Simulation summary

Sn₃Rh₄Sr₂Ge (P-4m2, tetragonal) by r2SCAN meta-GGA => shortest Rh–Ge distance 2.59 Å, shortest Rh–Sn distance 2.59 Å, shortest Sr–Sn distance 3.44 Å
Al₃Au₅ (Cm, monoclinic) by r2SCAN meta-GGA => density of states at the Fermi energy 0.21 per eV per atom
LiTiPdGa (F-43m) by r2SCAN meta-GGA => elastic stiffness constant C11 170 GPa, elastic stiffness constant C12 107 GPa, elastic stiffness constant C44 111 GPa
ZnZrHf₂ (P2/m, monoclinic) by r2SCAN meta-GGA => zz component of the Zr electric-field-gradient tensor in its principal axis system 3.29 ×10²¹ V/m², EFG asymmetry (Zr) 0.84, magnitude of e²qQ/h at the Zr site 14.0 MHz, Zr NQR frequency ν_NQR (highest line) 3.80 MHz, zz component of the Zn electric-field-gradient tensor in its principal axis system -0.84 ×10²¹ V/m², EFG asymmetry (Zn) 0.89
Ca3Ni4Ga4 (I-43m) by r2SCAN meta-GGA => density of states at the Fermi energy 0.40 per eV per atom
NH₄V₃O₈ (P2₁/m, monoclinic) by r²SCAN+rVV10 => number of electrons in occupied 2p states per O atom 4.7, occupied O 2p band center relative to the valence band maximum -2.23 eV
Rb2PuF7 (C2/c) by r2SCAN meta-GGA => b-axis electron effective mass 16 mₑ, electron effective mass at 4° from the a axis 47 mₑ
Al₂Ag₂SeS₃ (C2, monoclinic) by r2SCAN meta-GGA => effective hole mass along a direction tilted 7° from the normal to the a–b plane 1.6 mₑ, hole effective mass along [010] 1.9 mₑ, hole effective mass m_h* at 7° from [100] 2.4 mₑ
TaTi₂Mg₃N₆ (C2/m, monoclinic) by r2SCAN meta-GGA => plasma frequency 3.39 eV, RMS Fermi velocity 4.56 ×10⁵ m/s, ρλ 20.5 ×10⁻¹⁶ Ω m², ω_p,min 2.58 eV, largest intraband plasma frequency 3.96 eV, resistivity–mean free path product along the best axis 16.0 ×10⁻¹⁶ Ω m²
FeTe6O13 (P-1) by r²SCAN+U shifted to the HSE06 gap => refractive index extrapolated to infinite wavelength 2.23, high-frequency dielectric constant 4.97, refractive index n (λ = 589 nm) 2.33, long-wavelength birefringence 0.085, birefringence at 589 nm 0.113, photon energy hν at the 1 per micron onset of direct absorption 2.60 eV
ZrY (Pbcm, orthorhombic) by r2SCAN meta-GGA => G 28.2 GPa, tensile modulus 72.1 GPa, ν 0.28, density 5.25 g cm⁻³, bulk modulus of elasticity 51.5 GPa, A_U 0.74
cristobalite-type boron phosphate by r²SCAN shifted to the HSE06 gap => refractive index extrapolated to infinite wavelength 1.58, high-frequency dielectric constant 2.48, refractive index n (λ = 589 nm) 1.58, long-wavelength birefringence 0.012, birefringence at 589 nm 0.013, Abbe's number 100; vs lab value: refractive index = 1.597 (high-cristobalite type, at 589 nm, mean index), electronic permittivity = 2.7 (tetragonal I-4, single crystal, in the basal plane, 300 K, FTIR reflectivity), size of the birefringence = 0.0056 (at 589 nm)
PtNi₂Si (Fmmm, orthorhombic) by r2SCAN meta-GGA => absorptive part of the interband relative permittivity at 0.5 eV 53, absorptive part of the interband relative permittivity at 0.75 eV 41, absorptive part of the interband relative permittivity at 1 eV 47, absorptive part of the interband relative permittivity at 1.25 eV 45, absorptive part of the interband relative permittivity at 1.5 eV 43, absorptive part of the interband relative permittivity at 2 eV 28
La₆GeSe₂S₃ (C2/m, monoclinic) by r²SCAN+rVV10 => number of electrons in occupied 5d states per La atom 2.0, number of electrons in occupied 4f states per La atom 0.2, barycentre of the filled part of the La 4f band referenced to the Fermi energy -2.33 eV, number of electrons in occupied 4s states per Ge atom 1.3, barycentre of the filled part of the Ge 4s band referenced to the Fermi energy -7.74 eV, number of electrons in occupied 4p states per Ge atom 2.9
Sc₄NiC₂Bi (P-6m2, hexagonal) by r2SCAN meta-GGA => Fermi-level DOS including spin-orbit effects 0.36 per eV per atom
YPbKBr₆ (P-31c, trigonal) by r²SCAN+rVV10 => DOS effective mass m_d* of the conduction band 8.4 mₑ, conduction band effective density of states N_c at 300 K 6.1e+20 cm^-3, energy difference between the first and second conduction bands 0.00 eV, m_h 6.1 mₑ, hole density-of-states effective mass 11 mₑ, N_V (300 K) 8.9e+20 cm^-3